DFT results

## Ba₂CaSe₂F₂ (No. 115)
DFT-HSE06 results
volume: 27 Å³/atom

## CaNi2GeSi (P4/nmm)
DFT-HSE06 results
lowest optical phonon at the zone centre (negative if imaginary): 87.32 cm⁻¹

## Cu2InBSe4 (Fmm2)
DFT-r2SCAN results
median energy of the optical transitions: 3.949 eV
energy relative to the I-4 order: -3.848 meV/atom

## LuNiPb (No. 186)
PET-OMat-S (machine-learned potential) results
lowest optical phonon at the zone centre (negative if imaginary): 78.24 cm⁻¹

## Fe7Pd9 (I4/mmm), +0.5% biaxial strain in the (110) plane
DFT-r2SCAN results
remark: not the ground state
volume: 14 Å³/atom

## Sc₄GaC₂Pb (No. 187)
PET-OMat-S (machine-learned potential) results
bulk modulus: 84 GPa

## MgZnSiAl₂ (No. 107), uniaxially strained by +3% along [110], zero transverse strain
DFT-r2SCAN results
density of states within about 0.2 eV of the Fermi level: 0.304 states/eV per atom
energy relative to the unstrained cell: 4.996 meV/atom
uniaxial stress, positive in tension: 3.059 GPa

## YTi₂N₃ (No. 139)
PET-OMAD-S (machine-learned potential) results
elastic constant C44: 131.2 GPa
Poisson's ratio (Hill average): 0.213
longitudinal speed of sound in a polycrystal: 8.482 km/s
transverse speed of sound in a polycrystal: 5.119 km/s
elastic Debye temperature: 757.6 K

## Pb₃CdSe₄ (No. 139)
GW (G0W0 from r²SCAN) results
calculated band gap: 0.8 eV

## Ag₄SiGeS₆ (No. 8), at 2 gigapascals
TPSS results
mean electron mass: 0.23 m_e

## PtSn4 (Ccce), +0.5% uniaxial strain along [100]
DFT-HSE06 results
calculated band gap: 0.0 eV
experiment: unstrained PtSn4 (orthorhombic PtSn4 type, Ccce): band gap = 0 eV (metallic, no gap)

## Lu2O3 (Cmcm)
HSE06+BSE results
reflectance at 589 nm: 12.79 %
refractive index at 589 nm: 2.113
experiment: Lu2O3 (Ia-3): refractive index = 1.91 (ceramic)

## 1T-tantalum(IV) selenide
BEEF-vdW results
elastic constant C13: 0.10 GPa
elastic constant C33: 9.82 GPa
elastic constant C44: 3.95 GPa
Poisson's ratio (Hill average): 0.170

## iridium monosilicide (IrSi) (No. 221)
rMS-RPBEl results
volume: 13 Å³/atom
experiment: IrSi (Pnma): volume = 13.99 Å³/atom (diffraction)

## Y₃TaO₇ (No. 63), [001]–[100] shear strain: +2.25%
DFT-HSE06 results
mean distance to the nearest neighbour: 2.085 Å
shortest distance from O to its first shell of neighbours: 1.967 Å
longest distance from O to its first shell of neighbours: 2.359 Å

## Ba₄RhP (No. 12), biaxial ε∥ = +0.8%, (001) plane
MACE-MPA-0 (machine-learned potential) results
energy relative to the unstrained cell: 0.347 meV/atom
mean in-plane stress, positive in tension: 0.147 GPa